InPS4 in I-4 by revPBE+D3 => formation energy -0.4 eV atom⁻¹
CuHg(SeO3)2 in P2_1/c by HSE06+D3 => formation energy -0.7 eV atom⁻¹
Li2In2GeS6 in Cc by optB88-vdW => average volume per atom 23 Å^3/atom [measured: volume = 22.29 Å³/atom (296 K, diffraction)]
CeMoO4Cl in Pc by revPBE => average volume per atom 17 Å^3/atom [measured: volume = 15.71 Å³/atom (297 K, diffraction)]